compound; symmetry; method; E_f [eV per atom]; lab value
D024 ZrPd3; -; r2SCAN-L; -0.79; formation enthalpy = -338 kJ/mol
monoclinic Berthollet's salt; -; PBE+D3; -0.82; formation enthalpy = -397.7 kJ/mol (298.15 K, National Bureau of Standards evaluation of thermochemical measurements)
chromium(III) bromide; R-3; vdW-DF3-opt2; -0.79; formation enthalpy = -1.11 eV/atom (298 K)
FeB-type LaSi; Pnma; MS2; -0.70; formation enthalpy = -130 kJ/mol (298 K)